DFT results

| compound | space group | system | functional | remark | result | observed |
|---|---|---|---|---|---|---|
| HfZrSeO5 | - | freestanding sheet | SCAN | doubtful | CBM depth below vacuum 4.2 eV | - |
| WC-type zirconium monotelluride | - | (11-20) surface, slab thickness = 3.8 Å | GGA-PBE | - | average nearest-neighbor distance 2.958 Å; film thickness t from the outermost nuclear positions 3.011 Å; shortest interatomic distance d_min 2.958 Å | - |
| InGaSe2 | P6_3mc | freestanding sheet, 2-layer slab | optB86b-vdW | - | theoretical bandgap 1.0 eV | - |
| AgP2 (silver diphosphide) | P2_1/c | - | PBEsol0 | - | theoretical largest energy gap near the Fermi level 1.973 eV; theoretical gap between the highest occupied and lowest unoccupied levels 1.973 eV | - |
| LiFeAs (lithium iron arsenide) | P4/nmm | neutral Li interstitial (Li_i), 24-atom simulation cell, with respect to the elemental phases | SevenNet-l3i5 (machine-learned potential) | doubtful: it relaxed to a cell whose proportions differ from the given one's by over 8% | energy of formation 0.5 eV | - |
| Mo3CrN4 | P-6m2 | (11-20) surface, slab thickness = 4.2 Å | r²SCAN | doubtful | surface energy 2.5 J/m² | - |
| PbTiO3 | Pm | Bi substituting for Pb, 1 in 6 | GGA-PBE | - | substitution energy E_sub 1.3 eV | - |
| M'-YTaO4 | P2/c | (010) surface, 16.3 Å film | DFT-LDA | - | theoretical smallest direct gap 4.136 eV | bulk YTaO4 (C2/c): band gap 5.0 eV (transmittance) |
| Ga3Sb2P | Imm2 | (010) surface, 18.7 Å film | r2SCAN+D3(BJ) | - | theoretical bandgap 0.5 eV | - |
| PtAuSn8 | C222 | - | r²SCAN | - | theoretical bandgap 0.0 eV | - |
| Na4MgTe2Cl2 | I4/mmm | - | GGA-PBE | - | ΔE_f -1.2 eV atom⁻¹ | - |
| rock-salt magnesium oxide | - | (001) surface, slab thickness = 12.6 Å | GGA-PBEsol | - | CBM depth below vacuum 1.6 eV | MgO (Fm-3m): electron affinity 1 eV |
| CaFe2PAs | I4mm | (100) surface, slab thickness = 7.7 Å | DFT-LDA | doubtful | E_vac − E_F 4.3 eV | - |
| Fe2CoMn | P4/mmm | (110) surface, slab thickness = 5.9 Å | GGA-PBEsol | - | E_vac − E_F 4.8 eV | - |
| Sn9Si3O16 | C222 | neutral H in an interstitial position (H_i), periodic cell with 28 atoms | GGA-PBEsol | - | theoretical gap between the highest occupied and lowest unoccupied levels 0.000 eV | - |
| GaAl2N2As | I-4m2 | (100) surface, slab thickness = 5.1 Å | PET-OMat-S (machine-learned potential) | - | surface energy 1.0 J/m² | - |
| Pb4SnS3Te2 | I4mm | (010) surface, slab thickness = 12.5 Å | r²SCAN | - | surface energy 0.1 J/m² | - |
| Mg3Zn2O5 | I4/mmm | (110) surface, slab thickness = 6.4 Å | MACE-MPA-0+D3(BJ) (machine-learned potential) | - | surface energy 1.2 J/m² | - |
| high-temperature clinoenstatite (magnesium metasilicate) | C2/c | (001) surface, slab thickness = 7.4 Å | GGA-PBE | - | surface energy 1.4 J/m² | - |
| Sb4Se3Te3 | Pm | freestanding sheet, 2-layer slab | GGA-PBE | doubtful | CBM depth below vacuum 4.6 eV | - |
| Al2BP3 | Pm | - | GGA-PBE | - | ΔE_f -0.3 eV atom⁻¹ | - |
| Fe2CoAu | Pmmm | - | DFT-LDA | doubtful: it includes the strain energy of another functional's geometry | ΔE_f 0.2 eV atom⁻¹ | - |
| NbVW2 | P2/m | substitutional Re impurity at the W site (Re_W) (next to 4 V and 4 W), 25% Re-doped | GGA-PBE | - | lattice parameter a 5.230 Å; b-axis lattice constant 4.468 Å; cell parameter along the c axis 5.464 Å; mean dopant-site bond length (CN = 8) 2.731 Å; volumetric strain based on volume per atom -1.129 % | - |
| Pt2LiAg3H4 | C2 | - | GGA-PBEsol | doubtful | ⟨d_NN⟩ for Li 2.115 Å | - |
| Ga4AlN5 | I-4 | (100) surface, 14.1 Å film | GGA-PBE | - | CBM depth below vacuum 5.4 eV | - |
| Lu2Sc3N5 | Immm | (010) surface, slab thickness = 4.6 Å | GGA-PBE | - | ionisation energy 3.2 eV | - |
| Cd4TeSe3 | P-43m | - | r²SCAN | - | energy relative to the composition-weighted average of CdTe and CdSe in their F-43m forms 11.37 meV atom⁻¹ | - |
| SrTe2O6 | Cmcm | - | r2SCAN+D4 | doubtful: it includes the strain energy of another functional's geometry | ΔE_f -1.7 eV atom⁻¹ | - |
| CsNC | Amm2 | neutral missing N atom (V_N), periodic cell with 36 atoms | HSE06@PBE | - | theoretical largest energy gap near the Fermi level 3.784 eV; theoretical gap between the highest occupied and lowest unoccupied levels 3.784 eV; total spin magnetic moment of the cell 3 μB; maximum spin magnetic moment on a single atom 0.762 μB | - |
| InGaN2 | Cm | (010) surface, slab thickness = 8.4 Å | PW91 | - | CBM depth below vacuum 4.5 eV | - |
| YTaS6 | Pm | - | PBE+D3(BJ) | - | ΔE_f -1.1 eV atom⁻¹ | - |
| Sr4Hf2ZrTiO12 | P4/m | - | GGA-PBEsol | - | ΔE_f -3.4 eV atom⁻¹ | - |